Calculated properties

| compound | space group | case | method | result | observed |
|---|---|---|---|---|---|
| Mn5Al | P4/mmm | - | PET-OMat-S (machine-learned potential) | shear modulus (VRH average) 88.10 GPa; Young's modulus (Voigt–Reuss–Hill average) 216.2 GPa; elastic stiffness constant C11 213.5 GPa; elastic stiffness constant C12 90.51 GPa; elastic stiffness constant C13 100.5 GPa; elastic stiffness constant C33 179.9 GPa | - |
| fluorite CaF2 | - | CaF2-type starting structure | PBEsol | shear modulus (VRH average) 42.19 GPa; Young's modulus (Voigt–Reuss–Hill average) 108.9 GPa; elastic stiffness constant C11 166.6 GPa; elastic stiffness constant C12 46.84 GPa; elastic stiffness constant C44 33.28 GPa | shear modulus = 41.8 GPa (fluorite), Young's modulus = 108 GPa (cubic, 293 K, polycrystal average from single-crystal data), C11 = 164 GPa (fluorite, single crystal), C12 = 44.01 GPa (single crystal), C44 = 33.9 GPa (293 K) |
| PbMgSSe | R3m | - | PET-OMAD-S (machine-learned potential) | shear modulus (VRH average) 31.12 GPa; Young's modulus (Voigt–Reuss–Hill average) 79.34 GPa; elastic stiffness constant C11 93.15 GPa; elastic stiffness constant C12 36.69 GPa; elastic stiffness constant C13 42.31 GPa; elastic stiffness constant C33 100.3 GPa | - |
| TlCs4I3Cl2 | P1 | - | PET-OMat-S (machine-learned potential) | shear modulus (VRH average) 4.39 GPa; Young's modulus (Voigt–Reuss–Hill average) 11.27 GPa; maximum phonon frequency at Γ (simulation cell) 107.9 cm⁻¹; enthalpy of mixing ΔH_mix from the I4 end members Cs4TlCl5 and Cs4TlI5 12.05 meV atom⁻¹; Voigt-Reuss-Hill Poisson ratio ν_VRH 0.283; speed of sound (longitudinal, polycrystalline) 1.959 km/s | - |
| Sr3YO (strontium yttrium oxide) | Pm-3m | - | SevenNet-l3i5 (machine-learned potential) | shear modulus (VRH average) 13.19 GPa; Young's modulus (Voigt–Reuss–Hill average) 34.50 GPa; elastic stiffness constant C11 42.56 GPa; elastic stiffness constant C12 23.64 GPa; elastic stiffness constant C44 16.47 GPa; Voigt-Reuss-Hill Poisson ratio ν_VRH 0.308 | - |
| Ga2S3 | Imm2 | - | PBEsol | shear modulus (VRH average) 24.01 GPa; Young's modulus (Voigt–Reuss–Hill average) 58.78 GPa; Voigt-Reuss-Hill Poisson ratio ν_VRH 0.224; speed of sound (longitudinal, polycrystalline) 4.274 km/s; polycrystalline transverse sound velocity 2.549 km/s | - |
| Ca3SiO5 | P-43m | - | MACE-MPA-0+D3(BJ) (machine-learned potential) | shear modulus (VRH average) 45.31 GPa; Young's modulus (Voigt–Reuss–Hill average) 119.5 GPa; elastic stiffness constant C11 150.0 GPa; elastic stiffness constant C12 90.00 GPa; elastic stiffness constant C44 59.76 GPa; Voigt-Reuss-Hill Poisson ratio ν_VRH 0.319 | Ca3SiO5 (phase not stated): Young's modulus = 135 GPa |
| ZnHg2SSe2 | Imm2 | - | MACE-MPA-0 (machine-learned potential) | shear modulus (VRH average) 15.78 GPa; Young's modulus (Voigt–Reuss–Hill average) 42.40 GPa; Voigt-Reuss-Hill Poisson ratio ν_VRH 0.344; speed of sound (longitudinal, polycrystalline) 3.135 km/s; polycrystalline transverse sound velocity 1.530 km/s; θD from the mean sound velocity 170.7 K | - |
| Hf-Zr-Pt-Zn compound Hf2ZrPt3Zn3 | Amm2 | - | PET-OMat-S (machine-learned potential) | shear modulus (VRH average) 54.43 GPa; Young's modulus (Voigt–Reuss–Hill average) 145.5 GPa; maximum phonon frequency at Γ (simulation cell) 207.1 cm⁻¹; enthalpy of mixing ΔH_mix from the P-62m end members ZrPtZn and HfPtZn -0.565 meV atom⁻¹; Voigt-Reuss-Hill Poisson ratio ν_VRH 0.337; speed of sound (longitudinal, polycrystalline) 4.122 km/s | - |
| CuInSe2 (copper indium selenide) | I-42m | - | PET-MAD-S 1.6 (machine-learned potential) | shear modulus (VRH average) 9.76 GPa; Young's modulus (Voigt–Reuss–Hill average) 25.69 GPa; elastic stiffness constant C11 38.25 GPa; elastic stiffness constant C12 27.18 GPa; elastic stiffness constant C13 13.66 GPa; elastic stiffness constant C33 30.41 GPa | CuInSe2 (I-42d): shear modulus = 21.81 GPa (polycrystal, 295 K, from pulse-echo speeds of sound); CuInSe2 (chalcopyrite, I-42d): Young's modulus = 68.8 GPa (ultrasound) |
| ordered InSb0.5P0.5 | Cm | - | PBEsol | shear modulus (VRH average) 24.07 GPa; Young's modulus (Voigt–Reuss–Hill average) 62.50 GPa; maximum phonon frequency at Γ (simulation cell) 296.8 cm⁻¹; enthalpy of mixing ΔH_mix from the P63mc end members InSb and InP 48.81 meV atom⁻¹; Voigt-Reuss-Hill Poisson ratio ν_VRH 0.298; hardness (Vickers, empirical estimate) 3.635 GPa | - |
| ReAlB4 (rhenium aluminum boride) | P6/mmm | - | MACE-MPA-0 (machine-learned potential) | shear modulus (VRH average) 101.6 GPa; Young's modulus (Voigt–Reuss–Hill average) 280.4 GPa; elastic stiffness constant C11 653.1 GPa; elastic stiffness constant C12 316.4 GPa; elastic stiffness constant C13 262.3 GPa; elastic stiffness constant C33 543.6 GPa | - |
| LuScBiTe (lutetium scandium bismuth telluride) | P1 | - | PET-OMAD-S (machine-learned potential) | shear modulus (VRH average) 23.27 GPa; Young's modulus (Voigt–Reuss–Hill average) 61.34 GPa; maximum phonon frequency at Γ (simulation cell) 196.1 cm⁻¹; Voigt-Reuss-Hill Poisson ratio ν_VRH 0.318; speed of sound (longitudinal, polycrystalline) 3.177 km/s; polycrystalline transverse sound velocity 1.641 km/s | - |
| B20 RhSi | P213 | - | PET-OMAD-S (machine-learned potential) | shear modulus (VRH average) 82.33 GPa; Young's modulus (Voigt–Reuss–Hill average) 220.5 GPa; elastic stiffness constant C11 326.7 GPa; elastic stiffness constant C12 178.7 GPa; elastic stiffness constant C44 88.42 GPa; Voigt-Reuss-Hill Poisson ratio ν_VRH 0.339 | - |
| Rb2MgC2O6 | R-3m | - | PBEsol | shear modulus (VRH average) 25.11 GPa; Young's modulus (Voigt–Reuss–Hill average) 64.90 GPa; Voigt-Reuss-Hill Poisson ratio ν_VRH 0.292; speed of sound (longitudinal, polycrystalline) 4.838 km/s; polycrystalline transverse sound velocity 2.622 km/s | - |
| PbSi3Ge8 | P1 | - | PET-OMat-S (machine-learned potential) | shear modulus (VRH average) 39.80 GPa; Young's modulus (Voigt–Reuss–Hill average) 97.06 GPa; maximum phonon frequency at Γ (simulation cell) 373.4 cm⁻¹; enthalpy of mixing ΔH_mix from the Imm2 end members PbGe2 and SiGe2 24.81 meV atom⁻¹; Voigt-Reuss-Hill Poisson ratio ν_VRH 0.219; speed of sound (longitudinal, polycrystalline) 4.706 km/s | - |
| Sn2HfGeO8 | Imm2 | - | PET-OMat-S+D3(BJ) (machine-learned potential) | shear modulus (VRH average) 90.02 GPa; Young's modulus (Voigt–Reuss–Hill average) 234.0 GPa; Voigt-Reuss-Hill Poisson ratio ν_VRH 0.299; speed of sound (longitudinal, polycrystalline) 6.581 km/s; polycrystalline transverse sound velocity 3.521 km/s; θD from the mean sound velocity 515.0 K | - |
| Nb-Ni-In compound NbNi2In | P4/mmm | - | SevenNet-0 (machine-learned potential) | shear modulus (VRH average) 31.53 GPa; Young's modulus (Voigt–Reuss–Hill average) 89.65 GPa; elastic stiffness constant C11 207.4 GPa; elastic stiffness constant C12 184.4 GPa; elastic stiffness constant C13 159.6 GPa; elastic stiffness constant C33 310.4 GPa | - |
| stannite SnZnAg2Te4 | - | - | PBEsol | shear modulus (VRH average) 14.74 GPa; Young's modulus (Voigt–Reuss–Hill average) 40.02 GPa; elastic stiffness constant C11 58.02 GPa; elastic stiffness constant C12 39.90 GPa; elastic stiffness constant C13 41.01 GPa; elastic stiffness constant C33 60.48 GPa | - |
| CaMgSi (calcium magnesium silicide) | P4/nmm | - | r2SCAN | shear modulus (VRH average) 40.27 GPa; Young's modulus (Voigt–Reuss–Hill average) 96.09 GPa; elastic stiffness constant C11 116.6 GPa; elastic stiffness constant C12 8.33 GPa; elastic stiffness constant C13 31.64 GPa | - |
| Ca2CuO2I | R-3m | - | PET-OMAD-S+D3(BJ) (machine-learned potential) | shear modulus (VRH average) 27.71 GPa; Young's modulus (Voigt–Reuss–Hill average) 71.99 GPa; elastic stiffness constant C11 103.5 GPa; elastic stiffness constant C12 41.43 GPa; elastic stiffness constant C13 31.73 GPa; elastic stiffness constant C33 120.8 GPa | - |
| Ti-Ir-Co-Al compound TiIrCoAl | F-43m | - | SevenNet-l3i5 (machine-learned potential) | shear modulus (VRH average) 23.85 GPa; Young's modulus (Voigt–Reuss–Hill average) 68.75 GPa; elastic stiffness constant C11 197.9 GPa; elastic stiffness constant C12 195.0 GPa; elastic stiffness constant C44 72.52 GPa; Voigt-Reuss-Hill Poisson ratio ν_VRH 0.442 | - |
| HfScLaBaO6 | R3 | - | SevenNet-0 (machine-learned potential) | shear modulus (VRH average) 44.46 GPa; Young's modulus (Voigt–Reuss–Hill average) 118.2 GPa; elastic stiffness constant C11 198.1 GPa; elastic stiffness constant C12 103.3 GPa; elastic stiffness constant C13 69.61 GPa; elastic stiffness constant C33 165.9 GPa | - |
| ordered In0.25Al0.75Bi | Cm | - | PET-OMAD-S (machine-learned potential) | shear modulus (VRH average) 19.58 GPa; Young's modulus (Voigt–Reuss–Hill average) 49.82 GPa; Voigt-Reuss-Hill Poisson ratio ν_VRH 0.272; speed of sound (longitudinal, polycrystalline) 3.123 km/s; polycrystalline transverse sound velocity 1.747 km/s; θD from the mean sound velocity 179.8 K | - |
| Y-Rh-Au-Cu compound YRhAuCu | Pmmm | - | MACE-MPA-0 (machine-learned potential) | shear modulus (VRH average) 48.98 GPa; Young's modulus (Voigt–Reuss–Hill average) 130.3 GPa; Voigt-Reuss-Hill Poisson ratio ν_VRH 0.330; speed of sound (longitudinal, polycrystalline) 4.223 km/s; polycrystalline transverse sound velocity 2.129 km/s; θD from the mean sound velocity 274.4 K | - |
| Sc5YN6 (scandium yttrium nitride) | P2/m | - | PBEsol | shear modulus (VRH average) 154.6 GPa; Young's modulus (Voigt–Reuss–Hill average) 369.7 GPa; Voigt-Reuss-Hill Poisson ratio ν_VRH 0.196; speed of sound (longitudinal, polycrystalline) 9.327 km/s; polycrystalline transverse sound velocity 5.736 km/s; θD from the mean sound velocity 829.8 K | - |
| CaInAlGe2 (calcium indium aluminum germanide) | P3m1 | - | PET-OMAD-S (machine-learned potential) | shear modulus (VRH average) 25.00 GPa; Young's modulus (Voigt–Reuss–Hill average) 64.60 GPa; elastic stiffness constant C11 102.7 GPa; elastic stiffness constant C12 38.87 GPa; elastic stiffness constant C13 30.68 GPa; elastic stiffness constant C33 70.37 GPa | - |
| CdCu2GeS2Te2 | Fmm2 | - | PET-OMat-S (machine-learned potential) | shear modulus (VRH average) 21.38 GPa; Young's modulus (Voigt–Reuss–Hill average) 56.60 GPa; maximum phonon frequency at Γ (simulation cell) 292.5 cm⁻¹; Voigt-Reuss-Hill Poisson ratio ν_VRH 0.323; speed of sound (longitudinal, polycrystalline) 3.923 km/s; polycrystalline transverse sound velocity 2.004 km/s | - |
| CsBeP (cesium beryllium phosphide) | P4/nmm | - | PET-OMat-S+D3(BJ) (machine-learned potential) | shear modulus (VRH average) 19.92 GPa; Young's modulus (Voigt–Reuss–Hill average) 46.98 GPa; elastic stiffness constant C11 84.42 GPa; elastic stiffness constant C12 11.78 GPa; elastic stiffness constant C13 15.12 GPa; elastic stiffness constant C33 19.03 GPa | - |
| BaAl2Te4 (barium aluminum telluride) | I422 | - | r2SCAN | shear modulus (VRH average) 15.24 GPa; Young's modulus (Voigt–Reuss–Hill average) 37.83 GPa; elastic stiffness constant C11 35.75 GPa; elastic stiffness constant C12 16.13 GPa; elastic stiffness constant C13 14.58 GPa | - |
| BaSb (barium antimonide) | P-6m2 | - | PBEsol | shear modulus (VRH average) 15.29 GPa; Young's modulus (Voigt–Reuss–Hill average) 39.31 GPa; elastic stiffness constant C11 52.97 GPa; elastic stiffness constant C12 31.47 GPa; elastic stiffness constant C13 13.87 GPa; elastic stiffness constant C33 52.95 GPa | - |
| Ti-Ru-Cu compound Ti4RuCu3 | P4mm | - | MACE-MPA-0 (machine-learned potential) | shear modulus (VRH average) 51.11 GPa; Young's modulus (Voigt–Reuss–Hill average) 137.1 GPa; elastic stiffness constant C11 249.6 GPa; elastic stiffness constant C12 65.18 GPa; elastic stiffness constant C13 122.4 GPa; elastic stiffness constant C33 174.9 GPa | - |